| crystal | space group | case | functional | remark | result | measured |
|---|---|---|---|---|---|---|
| VGe$_2$As | - | ultrathin sheet, +1% biaxial strain in its plane | DFT (PBE) | doubtful | work function 4.41 eV | - |
| HfGeSi$_2$O$_8$ | I$\bar{4}$m2 | - | HSE06@PBE | - | calculated smallest direct gap 2.865 eV | - |
| α-CsCl | Pm$\bar{3}$m | at 2 GPa | DFT-LDA | - | volume 29.1 Å³/atom | CsCl (Pm-3m) at ambient pressure: volume = 34.84 Å³/atom (diffraction) |
| Ag3Cu3SnBi | Pmm2 | - | DFT (PBE) | - | formation energy 0.11 eV/atom | - |